BaPr₂S₅Zn in I4/mcm / r2SCAN meta-GGA / volume per atom 23.9 Å³/atom; vs observed: volume 23.47 Å³/atom (diffraction)
Cu₂Si₂Sm in I4/mmm / r2SCAN meta-GGA / volume per atom 16.0 Å³/atom